Calculated properties

CrWN2 in R-3m
functional: DFT-r2SCAN
maximum local magnetic moment: 1.34 μ_B
μ0M: 0.08 T
absolute DOS spin polarization at EF: 8 %
energy of the lowest non-ferromagnetic order relative to the ferromagnetic state: -18 meV per magnetic atom

Ni2NbO5 in P-1
functional: r²SCAN+U
maximum local magnetic moment: 1.68 μ_B
μ0M: 0.00 T
energy of the lowest non-ferromagnetic order relative to the ferromagnetic state: -37 meV per magnetic atom

YCo4Si in P-6m2
functional: DFT-r2SCAN
maximum local magnetic moment: 1.85 μ_B
μ0M: 0.79 T
absolute DOS spin polarization at EF: 34 %
energy of the lowest non-ferromagnetic order relative to the ferromagnetic state: 59.2 meV per magnetic atom
measured: YCo4Si (hexagonal CaCu5-type, P6/mmm): ordered moment 0.56 μB (for Co, 5 K, powder neutron diffraction), saturation moment per atom 0.4483 μB (powder, 5 K, SQUID magnetisation)

FeNi5Ge2 in I41/amd
functional: DFT-r2SCAN
maximum local magnetic moment: 2.94 μ_B
μ0M: 0.46 T
absolute DOS spin polarization at EF: 23 %
energy of the lowest non-ferromagnetic order relative to the ferromagnetic state: 5 meV per magnetic atom

Ti7Ge in Ama2
functional: DFT-r2SCAN
maximum local magnetic moment: 0.51 μ_B
μ0M: 0.03 T
absolute DOS spin polarization at EF: 8 %

Mg3RuO5 in Pmn21
functional: DFT-r2SCAN
maximum local magnetic moment: 0.95 μ_B
μ0M: 0.00 T
absolute DOS spin polarization at EF: 0.00 %

BiCrBPTe6 in P21
functional: r²SCAN+rVV10
remark: the magnetic order is undecided
maximum local magnetic moment: 3.35 μ_B
μ0M: 0.14 T
absolute DOS spin polarization at EF: 45 %
energy of the lowest non-ferromagnetic order relative to the ferromagnetic state: 0.0 meV per magnetic atom

Cu3SnO5 in Pna21
functional: r²SCAN+U
maximum local magnetic moment: 0.70 μ_B
μ0M: 0.00 T
energy of the lowest non-ferromagnetic order relative to the ferromagnetic state: -4 meV per magnetic atom

BaRu2O5 in P63mc
functional: DFT-r2SCAN
maximum local magnetic moment: 1.12 μ_B
μ0M: 0.00 T
energy of the lowest non-ferromagnetic order relative to the ferromagnetic state: -15 meV per magnetic atom

YFeSc2O6 in Ibca
functional: r²SCAN+U
maximum local magnetic moment: 3.97 μ_B
energy of the lowest non-ferromagnetic order relative to the ferromagnetic state: -7 meV per magnetic atom

CoThCl6 in C2/c
functional: HSE06+D3
remark: the magnetic order is undecided
maximum local magnetic moment: 2.67 μ_B
μ0M: 0.18 T
energy of the lowest non-ferromagnetic order relative to the ferromagnetic state: 0.0 meV per magnetic atom

MgNi2Bi in P-4
functional: r²SCAN+rVV10
remark: the magnetic order is undecided
maximum local magnetic moment: 0.71 μ_B
μ0M: 0.01 T
absolute DOS spin polarization at EF: 3 %
energy of the lowest non-ferromagnetic order relative to the ferromagnetic state: 0.0 meV per magnetic atom

NiSi2S5 in C2/m
functional: r²SCAN+rVV10
maximum local magnetic moment: 1.43 μ_B
μ0M: 0.00 T
energy of the lowest non-ferromagnetic order relative to the ferromagnetic state: -17 meV per magnetic atom

Nd4Cu5O11 in C2/m
functional: r²SCAN+U
remark: 4f moments left out
maximum local magnetic moment: 0.61 μ_B
μ0M: 0.00 T
energy of the lowest non-ferromagnetic order relative to the ferromagnetic state: -34 meV per magnetic atom

ScCr2Zn in P4/mmm
functional: DFT-r2SCAN
maximum local magnetic moment: 2.95 μ_B
μ0M: 0.00 T
absolute DOS spin polarization at EF: 0.00 %

V7Sn in Im-3m
functional: DFT-r2SCAN
maximum local magnetic moment: 1.08 μ_B
μ0M: 0.00 T
absolute DOS spin polarization at EF: 0.00 %
energy of the lowest non-ferromagnetic order relative to the ferromagnetic state: -12.6 meV per magnetic atom